| Crystal | Symmetry | Case | experiment | Functional | Remark | Volume [Å³ per atom] |
|---|---|---|---|---|---|---|
| SnGeO₄ | P-3m1 | (0001) biaxial strain, ε = +2% | - | DFT (LDA) | - | 12.2 |
| In₄PAs₃ | Pmm2 | - | - | GFN1-xTB (tight binding) | - | 27.7 |
| CSi₃ | P3m1 | (0001) biaxial strain, ε = +1.2% | - | GFN1-xTB (tight binding) | - | 16.5 |
| Sr4ScNbSe8 | C2/m | - | - | PET-OMAD-S (machine-learned potential) | - | 28.0 |
| Li2HfWO6 | C2 | -0.8% uniaxial strain along [001] | - | DFT-PBE | - | 12.5 |
| Rb2Au2Ti2PN3 | Fmm2 | - | - | DFT-PBEsol | - | 23.7 |
| β-Zr | Im-3m | - | volume 23.72 Å³/atom (diffraction) | optB88-vdW | - | 22.6 |
| CdHgSSe | R3m | (0001) biaxial strain, ε = -3% | - | revPBE | - | 27.5 |
| BaPbFeBiO₆ | F-43m | AFM, alternating (111) planes | - | DFT-PBEsol | doubtful: the cells may differ in a second way, such as a distortion that only some of them made, so their differences needn't come from the stated change | 14.1 |
| Sc₂GaN₃ | Cm | - | - | PET-OMAD-S (machine-learned potential) | - | 12.5 |
| Sb₂Se₂Te | R-3m | (0001) biaxial strain, ε = +2% | unstrained Sb2Se2Te (R3m): volume 28.79 Å³/atom (diffraction) | r2SCAN+rVV10 | - | 29.4 |
| AlB3N4 | Pm | - | - | GFN1-xTB (tight binding) | - | 8.0 |
| α-LiGaO₂ | - | -1% axial strain in the [0001] direction | unstrained LiGaO2 (Pna21): volume 10.75 Å³/atom (diffraction) | PW91 | - | 9.2 |
| In₂GaAlN₄ | P3m1 | (0001) biaxial strain, ε = +1% | - | DFT-PBEsol | - | 13.3 |
| AuFeTe₂ | P-6m2 | under 2 GPa | - | DFT (LDA) | - | 25.4 |
| Al₄Se₃S | P3m1 | (0001) biaxial strain, ε = -1.5% | - | revPBE+D3(BJ) | - | 22.5 |
| cubic SrRuO₃ | Pm-3m | under 6 GPa | SrRuO3 (Pnma) at ambient pressure: volume 12.08 Å³/atom (diffraction) | DFT-PBEsol | not the ground state; doubtful | 11.6 |
| BaSrTi₂O₆ | P4/mmm | (100) biaxial strain, ε = -2.4% | - | rigid-ion Morse (force field) | - | 12.2 |
| Ga₄TeSe₃ | P3m1 | +0.75% axial strain in the [1-100] direction | - | PBE+D3(BJ) | - | 26.0 |
| SnTe₂ | Pa-3 | - | - | MACE-MPA-0 (machine-learned potential) | - | 36.9 |
| Sc₂Ge₂Te₅ | P-3m1 | - | - | rev-vdW-DF2 | - | 28.5 |
| HfPtSe3Te | P3m1 | +1% biaxial strain in the (0001) plane | - | optB88-vdW | - | 26.1 |
| ZrTi₃O₈ | Cm | (100) biaxial strain, ε = +2.4% | - | r2SCAN+D3(BJ)-ATM | - | 12.9 |
| Co₂PtNi | C2/m | (001) biaxial strain, ε = +1.2% | - | MACE-MPA-0 (machine-learned potential) | - | 12.5 |
| Ge-III | - | - | volume 20.45 Å³/atom (diffraction) | DFT-PBEsol | - | 20.5 |
| W3MoO12 | R-3 | +2% biaxial strain in the (11-20) plane | - | DFT-PBE | - | 14.4 |
| HfSnSe₄ | Cmmm | - | - | DFT-PBEsol | - | 26.8 |
| AlGaAs₂ | Pm | - | - | SevenNet-l3i5 (machine-learned potential) | - | 23.7 |
| KSrCO₃F | P-6m2 | (11-20) biaxial strain, ε = +2% | unstrained KSrCO3F (P-6m2): volume 16.07 Å³/atom (293 K, diffraction) | PET-MAD-S 1.6 (machine-learned potential) | - | 16.4 |
| Sc₃V₃Bi₂ | Amm2 | - | - | DFT-PBE | doubtful | 20.0 |
| Si₃P₄ | P6₃/m | under 0.5 GPa | - | PBE+D3(BJ) | - | 21.3 |
| orthorhombic MgSiN₂ | Pna2₁ | - | - | PBE+D3(BJ) | - | 10.7 |